Simulation summary

## FeCo2Ni [P-6m2]
EAM (force field) results
polycrystalline shear modulus in the Voigt-Reuss-Hill approximation: 56.65 GPa
Young's modulus (Voigt–Reuss–Hill average): 152.6 GPa
stiffness matrix element C11: 247.2 GPa
stiffness matrix element C12: 157.6 GPa
stiffness matrix element C13: 94.06 GPa
stiffness matrix element C33: 306.2 GPa

## Ag5Ti2F13 [C2/m], +0.5% isotropic strain within the (001) plane
hybrid DFT (HSE06) results
calculated E_gap: 3.58 eV

## ordered In0.5Al0.5P0.5As0.5 [Pmm2]
r2SCAN0 results
calculated lowest direct band-gap energy E_dir: 2.515 eV

## In3As2Sb [P3m1], uniaxial strain ε = +0.75% along [11-20]
DFT-PBEsol results
V/N: 30.4 Å³/atom

## brookite TiO2 [Pbca], +0.5% isotropic strain within the (001) plane
DFT-PBE results
electron effective mass m*: 1.57 m₀
experiment: unstrained TiO2 (anatase, I41/amd): electron mass = 1 m_e (smallest effective mass, slightly oxygen-deficient)

## ordered InSe0.25S0.75 [Pm], shear strain of +1.2% between the [001] and [010] directions
DFT-PBEsol results
harmonic average of the effective mass of holes over crystal directions: 0.301 m₀
elastic strain energy: 0.169 meV/atom
shear stress component: 0.264 GPa

## CaHfO2S [P4/mmm], at 3 GPa
SevenNet-l3i5 (machine-learned potential) results
lowest ω_opt(Γ) (< 0 if imaginary): -212.7 cm^-1

## SnGeTe2 [Cm]
rSCAN results
V/N: 30.6 Å³/atom

## ordered Mg0.25Cd0.5Zn0.25Se [I-4]
HSE06@PBE results
calculated lowest direct band-gap energy E_dir: 1.944 eV

## ordered PbHf0.5Ti0.5O3 [Pmm2]
hybrid DFT (HSE06) results
calculated lowest direct band-gap energy E_dir: 3.678 eV

## LuYIn4Ga2 [Pmm2], +1% isotropic strain within the (001) plane
DFT-PBEsol results
unit-cell parameter a: 4.414 angstrom
b lattice parameter: 4.494 angstrom
c: 8.838 angstrom
theoretical density: 8.170 g/cm³
avg. NN distance rNN: 3.090 angstrom
min. Y–1NN distance: 3.073 angstrom

## Pb2CdSeTe2 [I4mm], (001) biaxial strain, ε∥ = +3%, ε⊥ = 0
DFT (r2SCAN) results
remark: doubtful
density of electronic states g(E) within roughly 0.2 eV on either side of the Fermi level: 0.028 states/eV per atom

## CrB [Cmcm], uniaxial strain ε = -2% along [010]
DFT (r2SCAN) results
V/N: 8.1 Å³/atom
experiment: unstrained CrB (Cmcm): volume = 8.55 Å³/atom (diffraction)

## zinc-blende CdSe [F-43m]
DFT (r2SCAN) results
calculated lowest direct band-gap energy E_dir: 1.141 eV
experiment: band gap = 1.7 eV (zincblende, 300 K)

## HfSnS2Se2 [Cm], +2.4% biaxial strain in the (001) plane
optB88-vdW results
elastic strain energy: 6.654 meV/atom
mean in-plane stress (negative in compression): 1.668 GPa

## CdMnTe2 [Cm], uniaxial strain ε = -0.75% along [010]
DFT-PBEsol results
V/N: 31.4 Å³/atom